DFT results

We ran LDA on GaAl3P3Sb (space group Cm) (-2% uniaxial strain along [010]) and found that its E_strain is 3.386 meV/atom and its axial stress under uniaxial loading (tensile positive) is -2.509 GPa.
When Cd2Hg2ZnS5 (space group I-4m2) (-1.5% biaxial strain in the (001) plane) is calculated with PET-OMat-S (machine-learned potential), the lowest zone-centre optic mode frequency (negative when imaginary) is 26.85 cm^-1.
When Ga₄LuTi₂ (space group No. 139) (uniaxial strain ε = +3.6% along [001]) is calculated with vdW-DF-cx, the DOS within ~0.2 eV of E_F is 0.873 states/eV per atom.
When In4BAs4Sb (space group R3m) is calculated with PET-MAD-S 1.6 (machine-learned potential), the elastic constant C44 is 25.01 GPa, the Poisson's ratio (Voigt–Reuss–Hill average) is 0.290, the empirically estimated Vickers hardness is 4.345 GPa, the longitudinal sound speed in the polycrystalline material is 4.161 km s⁻¹, the polycrystalline transverse sound velocity is 2.264 km s⁻¹ and the Debye temperature from elastic wave velocities is 252.6 K.
We ran HISS on La2PtGe (space group Amm2) (remark: without LO-TO splitting) and found that its highest Γ-point phonon frequency is 153 cm^-1.
Measurements on LaVO4 (monoclinic monazite, P21/c) at ambient pressure find a band gap of 3.4 eV (powder, 300 K, diffuse reflectance). When zircon-type lanthanum vanadate (at a pressure of 4.5 GPa) is calculated with HSE06, the calculated E_gap is 4.65 eV.
When C₃Si₂Ti (space group No. 156) (biaxially strained by -0.5% in the (10-10) plane) is calculated with PBEsol, the lowest zone-centre optic mode frequency (negative when imaginary) is 127.0 cm^-1, the Tr(κ_L)/3 at 300 K is 125.3 W/(m·K), the 300 K lattice thermal conductivity (LTC) transverse to the c axis is 159.2 W/(m·K), the κ_L,c(300 K) is 57.42 W/(m·K) and the isotropic average of the lattice thermal conductivity tensor at 300 K in the absence of isotopic disorder is 142.3 W/(m·K).
We ran LDA on AlGaNP (space group No. 119) and found that its formation enthalpy is -0.09 eV/atom.
When CF₂N₂Sr₂ (space group No. 164) is calculated with TASK, the calculated E_g^dir is 6.573 eV.
When Ni3InC (space group Pm-3m) is calculated with WC, the mean atomic volume is 11.2 Å³/atom.
When CaCr₄MnSe₈ (space group No. 216) (uniaxial strain ε = +0.5% along [111]) is calculated with LDA, the net spin moment is 1.21 μB per atom.
When HgPbSeTe (space group No. 156) is calculated with PET-OMat-S (machine-learned potential) (remark: without LO-TO splitting), the highest Γ-point phonon frequency is 146 cm^-1.
When B2 nickel monoaluminide ([110], [001] shear strain component = +1.5%) is calculated with r²SCAN, the lowest zone-centre optic mode frequency (negative when imaginary) is 299.3 cm^-1.
We ran MACE-MPA-0 (machine-learned potential) on Au₂LaZn₂ (space group No. 139) and found that its Voigt–Reuss–Hill shear modulus is 14.39 GPa, its VRH Young's modulus is 40.64 GPa, its elastic constant C11 is 82.19 GPa, its elastic constant C12 is 69.95 GPa, its elastic constant C13 is 74.01 GPa and its elastic constant C33 is 100.9 GPa.
We ran LDA on GeO₄Pb (space group No. 14) and found that its ω_max(Γ) of the simulation cell is 726.8 cm^-1.
We ran MACE-MPA-0 (machine-learned potential) on Ge₂NiRu (space group No. 123) (remark: without LO-TO splitting) and found that its highest Γ-point phonon frequency is 205 cm^-1.
When β-zirconium monosilicide is calculated with HSE06, the DOS within ~0.2 eV of E_F is 0.232 states/eV per atom and the Fermi-surface average of v_F is 5.753 10⁵ m/s.
When In₃Ni₂ (space group No. 164) (uniaxial strain ε = +0.8% along [11-20]) is calculated with r²SCAN, the mean strain normal to the load axis is -0.232 %.
We ran PBEsol on PdY (space group No. 63) (remark: without LO-TO splitting) and found that its highest Γ-point phonon frequency is 172 cm^-1.
When HfZrN2 (space group Pmma) is calculated with HSE06 (remark: doubtful: it includes the strain energy of another functional's geometry), the formation enthalpy is -1.78 eV/atom.
We ran PBEsol on InYZr (space group No. 107) (remark: without LO-TO splitting) and found that its highest Γ-point phonon frequency is 176 cm^-1.
We ran r2SCAN+rVV10 on Ca₂Cu₄S₃Se (space group No. 8) and found that its electron effective mass m* is 0.21 m0.
When MoN₆TiZr₄ (space group No. 156) is calculated with r²SCAN, the formation enthalpy is -1.62 eV/atom.
When HgS₄Te₂Zn₅ (space group No. 146) ([11-20], [0001] shear strain component = +4.5%) is calculated with LDA, the E_strain is 2.768 meV/atom and the shear stress σ_s is 0.882 GPa.